With GGA-PBE, we obtain for β-Tl a compression modulus of 26 GPa. In the lab, Tl (P63/mmc) shows a bulk modulus of 35.9 GPa (298 K, isothermal). With GGA-PBEsol, we obtain for Bi₂Mg₂Ca (P-3m1) a compression modulus of 38 GPa. When it is measured, the bulk modulus is 36 GPa (resonant ultrasound spectroscopy). Calculations on AgCo₃ (P-6m2) with EAM (force field) yield a compression modulus of 155 GPa. Calculations on NbSbO₅ (Cc) with MACE-MPA-0 (machine-learned potential) yield a compression modulus of 113 GPa. With SevenNet-l3i5 (machine-learned potential), we obtain for Al₄NiRh₂Mn (Cmmm) a compression modulus of 156 GPa. With rev-vdW-DF2, we obtain for AlNaSi (P4/nmm) a compression modulus of 43 GPa. With PET-OMat-S (machine-learned potential), we obtain for WVN₂ (P6₃/mmc) a compression modulus of 362 GPa. Calculations on Al₆GaInN₈ (C2/m) with MACE-MPA-0 (machine-learned potential) yield a compression modulus of 240 GPa. With GGA-PBEsol, we obtain for B2 ScRu a compression modulus of 158 GPa. Calculations on Sr2MgB2Se6 (C2/m) with SevenNet-l3i5 (machine-learned potential) yield a compression modulus of 31 GPa. Calculations on ZrNb2CN2 (P3m1) with PET-OMAD-S (machine-learned potential) yield a compression modulus of 266 GPa. Calculations on TaBiF₈ (Cmmm) with PET-MAD-S 1.6+D3(BJ) (machine-learned potential) yield a compression modulus of 54 GPa. With GGA-PBEsol, we obtain for CdSrF₄ (P4/nmm) a compression modulus of 90 GPa. With PET-OMAD-S (machine-learned potential), we obtain for BiMgNa (P4/nmm) a compression modulus of 24 GPa. Calculations on K (Im-3m) with r2SCAN+D4 yield a compression modulus of 3 GPa. Measurements on K (Im-3m) find a bulk modulus of 3.2 GPa (bcc, 298 K). With PET-OMAD-S (machine-learned potential), we obtain for MgSrSi (P4/nmm) a compression modulus of 42 GPa. With GGA-PBEsol, we obtain for chalcopyrite MgGeAs₂ a compression modulus of 57 GPa. Calculations on GaInSe₂ (R3m) with PBE+D3 yield a compression modulus of 28 GPa. Calculations on MgPt2 (Fd-3m) (on the lattice of NaPt2) with GGA-PBE yield a compression modulus of 135 GPa. With PET-OMat-S (machine-learned potential), we obtain for Si₃C₂Ge (P6₃mc) a compression modulus of 137 GPa. Calculations on FeCo4Ni (P3m1) with SevenNet-0 (machine-learned potential) yield a compression modulus of 131 GPa. With PET-OMat-S (machine-learned potential), we obtain for TiCdCu₂Te₄ (I-42m) a compression modulus of 47 GPa. Calculations on Sn₃N₄ (I-43d) with PET-OMat-S (machine-learned potential) yield a compression modulus of 91 GPa. Experiment gives Sn3N4 (γ, spinel, Fd-3m) a bulk modulus of 149 GPa (equation of state). Calculations on ZrHfC₂ (P4/mmm) with MACE-MPA-0 (machine-learned potential) yield a compression modulus of 280 GPa. Calculations on Hg₄SeTe₃ (R3m) with GGA-PBE yield a compression modulus of 36 GPa. With Stillinger-Weber (force field), we obtain for ZnHg₄Se₅ (I-4m2) a compression modulus of 54 GPa. With rev-vdW-DF2, we obtain for Al3As2Sb (Imm2) a compression modulus of 60 GPa. With MACE-MPA-0 (machine-learned potential), we obtain for AlScO₃ (R3) (R3 configuration, 62% heteroatomic pairs) a compression modulus of 192 GPa. As measured, AlScO3 (orthorhombic perovskite, Pnma) has a bulk modulus of 232 GPa (298 K). With MACE-MPA-0 (machine-learned potential), we obtain for TaPb₂LaO₆ (C2/m) a compression modulus of 105 GPa. Calculations on TiSiO₄ (F-43m) with PBE+U yield a compression modulus of 111 GPa. With MACE-MPA-0 (machine-learned potential), we obtain for Sn₂CoMn (P2/m) a compression modulus of 89 GPa. With PET-OMat-S (machine-learned potential), we obtain for hexagonal WC a compression modulus of 377 GPa. In the lab, it shows a bulk modulus of 384 GPa (WC-type (Bh), given as compressive modulus).